Computed values

crystal  space group  system  functional  remark  volume [Å³ per atom]  measured
Co3Pt2Pd2  I4/mmm  -  EAM (force field)  doubtful: it relaxed to a cell whose proportions differ from the given one's by over 8%  13.0  -
Ni6MoSi6  P6/mmm  -  PET-OMat-S (machine-learned potential)  -  11.9  -
Pb5S2Te3  I4/mmm  -  PET-MAD-S 1.6 (machine-learned potential)  -  31.9  -
HfFePdSi2  I-4m2  -  PET-OMat-S (machine-learned potential)  -  14.6  -
zirconia  P42/nmc  -  rigid-ion Morse (force field)  doubtful: this method may have relaxed the cell to another structure than the given one  11.0  volume = 11.13 Å³/atom (diffraction)
LaPtSn  F-43m  -  PET-OMat-S (machine-learned potential)  -  27.3  LaPtSn (Pnma): volume = 23.63 Å³/atom (diffraction)
BST50  Pm  -  GGA-PBEsol  -  12.3  -
Tl2Te5  I4/m  -  GGA-PBEsol  -  33.6  -
SnSiC2  P63mc  -  GGA-PBE  -  13.3  -
Y2Sc5InN8  C222  -  PET-OMat-S (machine-learned potential)  -  12.6  -
CoTiF6  Fm-3m  -1.5% biaxial strain in the (001) plane  GGA-PBEsol  not the ground state  14.0  -
scandium tantalate  Cmc21  at 3 GPa  GGA-PBEsol  -  12.3  -